Task: estimate the LDA result for orthorhombic Ga5Sb2AsTe3 (space group Pmm2).
Answer: computed E_g 0.0 eV

Q: What does EAM (force field) give for rhombohedral NiAgPt5 (space group R3m)?
A: The second-order elastic constant C44 is 51.58 GPa, the Poisson's ratio (Voigt–Reuss–Hill average) is 0.374, the longitudinal wave speed c_L in a polycrystal is 4.009 km/s, the polycrystalline transverse sound velocity is 1.796 km/s and the elastic Debye temperature θ_D is 246.0 K.

Q: What does vdW-DF2 give for BaLa2O4 (space group Cmcm) (+0.75% uniaxial strain along [100])?
A: The average electron effective mass is 0.79 m₀.

Task: estimate the N12 result for Co2RuNi2Al5 (space group P4mm) (-3% uniaxial strain along [001]).
Answer: net magnetization 0.0 μB per atom

Task: estimate the PBEsol result for trigonal V2MoO6 (space group P-31m) (+2.4% (0001) biaxial strain).
Answer: average DOS within approximately ±0.2 eV of the Fermi level 0.443 states/eV per atom, spin polarisation in the vicinity of the Fermi level 56.78 %, largest local magnetic moment (spin contribution) 1.363 μ_B, total energy per atom referenced to zero strain 11.30 meV/atom and mean biaxial stress (tension positive) 7.961 GPa

Task: estimate the r2SCAN+rVV10 result for monoclinic Ge3SSe3Te2 (space group Cm) (remark: doubtful: it includes the strain energy of another functional's geometry).
Answer: ΔE_f -0.1 eV per atom

Q: What does LDA give for Hf2Ta6SiGe3 (space group C2)?
A: The computed E_g is 0.0 eV.

Task: estimate the PBEsol result for rhombohedral AlBSb2 (space group R3m) (under biaxial strain of +2.25% in the (10-10) plane, other dimensions fixed).
Answer: average DOS within approximately ±0.2 eV of the Fermi level 0.050 states/eV per atom, total energy per atom referenced to zero strain 12.29 meV/atom and mean biaxial stress (tension positive) 3.577 GPa

Task: estimate the r2SCAN result for V15Ta (space group Cmmm).
Answer: density 7.197 g cm⁻³, mean nearest-neighbor separation 2.568 Å, length of lattice vector a 6.018 Å, b 8.505 Å, cell length c 8.521 Å and mean distance d_avg of the 8 nearest atoms from the Ta site 2.650 Å

Task: estimate the r2SCAN result for tetragonal Ni6CoSi7 (space group P4/mmm) (under biaxial strain of -1.5% in the (100) plane, other dimensions fixed).
Answer: average DOS within approximately ±0.4 eV of the Fermi level 0.310 states/eV per atom, total energy per atom referenced to zero strain 6.644 meV/atom and mean biaxial stress (tension positive) -6.799 GPa

Q: What does r2SCAN give for rhombohedral Ag2MnSeO6 (space group R3)?
A: The photon energy at which the absorption coefficient reaches 10 μm⁻¹ is 1.970 eV, the optical reflectivity at a wavelength of 589 nm is 29.09 %, the refractive index at 589 nm is 3.168, the extinction coefficient k at 589 nm is 0.704, the refractive index at 193 nm is 1.718 and the extinction coefficient k at 193 nm is 0.997.

Task: estimate the LDA result for orthorhombic NbTiSe4 (space group Cmmm).
Answer: average DOS within approximately ±0.2 eV of the Fermi level 0.543 states/eV per atom

Q: What does PBEsol give for tetragonal EuCu2Si2 (space group I4/mmm) (pressure: 16 GPa)?
A: The length of lattice vector a is 3.855 Å, the cell length c is 9.558 Å, the density is 7.837 g cm⁻³, the mean nearest-neighbor separation is 2.421 Å, the shortest Cu–neighbor distance in the first coordination shell is 2.298 Å and the first-shell Cu bond distance (max.) is 2.298 Å.
Experimentally, EuCu2Si2 (ThCr2Si2 type, I4/mmm) at ambient pressure has a = 4.055, c = 9.918 Å (powder, 300 K, X-ray diffraction).

Q: What does PBEsol give for PX-phase PbTiO3 (ε_[001] = -2.4%, uniaxial)?
A: The atomic volume is 14 Å³/atom.
Measurements on unstrained PbTiO3 (I4/m) find a volume of 14.65 Å³/atom (293 K, diffraction).

Task: estimate the rVV10 result for C7H3F2Bi (space group P21/m).
Answer: atomic volume 13 Å³/atom

Task: estimate the WC result for Ge5Se7 (space group C2/m) (+1% uniaxial strain along [100]) (remark: doubtful).
Answer: average DOS within approximately ±0.4 eV of the Fermi level 0.297 states/eV per atom